First-principles data

compound  space group  case  functional  result  experimental value
BaSr<sub>3</sub>Zr<sub>4</sub>Se<sub>12</sub>  Pm  -  r²SCAN  total magnetic moment per atom 0.0 Bohr magnetons per atom  -
CdSbP  R3m  -  rev-vdW-DF2  E<sub>f</sub> 0.1 eV/atom  -
Ca<sub>2</sub>Fe<sub>2</sub>N<sub>3</sub>  C2/m  -  r²SCAN  B<sub>0</sub> 114 GPa  -
CuIn<sub>2</sub>PSe<sub>2</sub>  I-4m2  -  r2SCAN+rVV10  B<sub>0</sub> 67 GPa  -
calcium ferrite-type CaAl<sub>2</sub>O<sub>4</sub>  -  -  Boltzmann equation in the hybrid HSE06  κ<sub>C</sub>/(κ<sub>P</sub> + κ<sub>C</sub>) at 300 K (phonon BTE, HSE06) 6.00 %; highest-to-lowest directional ratio of lattice thermal conductivity κ<sub>l</sub> at 300 K obtained by solving the BTE with HSE06 2.32; κ<sub>L</sub> along the lowest-κ direction at 300 K (HSE06, BTE) 9.24 W/m-K; average fractional linewidth Γ/ω at T = 300 K from the HSE06 phonon BTE 1.10 %; average κ<sub>L</sub> at 300 K (HSE06, BTE) 13.58 W/m-K; orientation-averaged phonon thermal conductivity at 300 K for a crystallite size of 20 nm, calculated with the HSE06 hybrid functional 6.87 W/m-K  -
Li<sub>2</sub>NiO<sub>3</sub>  C2/m  -  r2SCAN+U  shear modulus of elasticity 92 GPa; Young modulus 224 GPa  -
tetradymite (Bi<sub>2</sub>Te<sub>2</sub>S)  -  -  r2SCAN+rVV10  static dielectric constant κ 60  -
Zr<sub>3</sub>GeO<sub>8</sub>  I-42m  temperature: 300, grain: 1  r²SCAN  lattice thermal conductivity along the most conductive direction at 300 K (BTE, r2SCAN) 4.93 W/m-K; κ<sub>L</sub> (avg., isotopically pure, 300 K, r2SCAN-BTE) 4.64 W/m-K; τ<sub>4ph</sub>⁻¹/τ<sub>tot</sub>⁻¹ for heat-carrying modes (r2SCAN-BTE, T = 300 K) 7.6 %; thermal-conductivity-weighted median phonon mean free path at 300 K from r2SCAN BTE calculations 10.2 nm; lattice contribution to the thermal conductivity along a at 300 K (Boltzmann transport, r2SCAN functional) 4.93 W/m-K; κ<sub>ph</sub>(300 K) parallel to b from the Peierls–Boltzmann equation at the r²SCAN level 4.93 W/m-K  -
PdAg<sub>5</sub>  Cmmm  -  r²SCAN  crystal density 10.59 g/cm^3; energy above the lowest-energy combination of other phases -1 meV atom⁻¹; DOS(E<sub>F</sub>) 0.24 per eV per atom  -
Hg3TeSe2  Cc  (101) surface  r2SCAN+rVV10  γ<sub>surf</sub> 0.3 J/m2  -
V<sub>4</sub>Si<sub>2</sub>C (111)  Pbam  -  r²SCAN  γ<sub>surf</sub> 2.7 J/m2  -
Cu<sub>2</sub>CdSiS<sub>4</sub>  Pmn2<sub>1</sub>  -  r2SCAN+rVV10  V/N 19 Å³ per atom  volume = 19.24 Å³/atom (diffraction)
Mg<sub>2</sub>ZnS<sub>3</sub>  Cmc2<sub>1</sub>  -  r2SCAN, from the elastic constants  longitudinal sound velocity v<sub>l</sub> (polycrystalline average) 6.02 km/s; polycrystalline transverse sound velocity 3.00 km/s; Debye temperature θ<sub>D</sub> calculated from elastic constants 359 K  -
RbAg<sub>2</sub>In<sub>9</sub>  I4<sub>1</sub>/amd  -  r²SCAN  calculated VBM–CBM gap 0.0 eV  -
Bi<sub>2</sub>MnScO<sub>6</sub>  C2/c  -  r²SCAN  crystal density 7.83 g/cm^3; energy above the lowest-energy combination of other phases 42 meV atom⁻¹; energy of cohesion 4.99 eV/atom  -
HgZnSi2As4  I-4  -  r2SCAN+rVV10  V/N 22 Å³ per atom  -
Cu<sub>2</sub>CdSiSeS<sub>3</sub>  Cm  -  AMSET without the carriers' screening of phonons (r2SCAN's bands fitted to HSE06's, with spin-orbit coupling)  electron mobility at 600 K (AMSET) 93 cm²/(V s); AMSET-calculated power factor (PF) at 600 K, maximised over electron concentration 4.9 μW/(cm K²); thermoelectric power from AMSET for 10¹⁹ electrons/cm³ at 600 K -200 μV K⁻¹; maximum n-type thermoelectric figure of merit at 600 K for an assumed κ<sub>L</sub> 0.25; second-best-axis μ<sub>n</sub> at 600 K computed with AMSET 94 cm²/(V s); inverse electron lifetime due to polar phonons in the impurity-free crystal at 600 K 75.8 per ps  -
InAlO3  P63/mmc  -  r2SCAN+rVV10  B<sub>0</sub> 211 GPa  -
Mo2S3  P21/m  -  GGA-PBEsol  B<sub>0</sub> 117 GPa  -
TbScGe  I4/mmm  (001) surface  GGA-PBEsol  work function 2.6 eV  -
PmTiO<sub>3</sub>Cl  C2/m  -  Boltzmann equation in r2SCAN  relative coherence contribution to the lattice thermal conductivity at 300 K (BTE, r2SCAN) 23.82 %; ratio of largest to smallest principal lattice thermal conductivity at 300 K from the phonon Boltzmann equation at the r²SCAN level 3.23; lattice contribution to the thermal conductivity along the least conducting axis at 300 K, calculated by solving the BTE with the r²SCAN functional 0.99 W/m-K; ⟨Γ/ω⟩ (phonon BTE, r2SCAN, 300 K) 7.55 %; average lattice thermal conductivity at 300 K from the Boltzmann transport equation with r2SCAN 1.96 W/m-K; r2SCAN orientationally averaged lattice thermal conductivity κ<sub>lat</sub> for 20 nm grains at 300 K 1.5 W/m-K  -
SrAg<sub>2</sub>SnSe<sub>4</sub>  I222  -  r2SCAN+rVV10  E<sub>f</sub> -0.8 eV/atom  -
CsLaTe<sub>2</sub>  R-3m  -  perturbation theory (r2SCAN)  ε<sub>∞</sub> (AMSET input) 5.5  -
Ba<sub>3</sub>Mo<sub>2</sub>O<sub>7</sub>  I4/mmm  -  r2SCANh  E<sub>f</sub> -2.7 eV/atom  -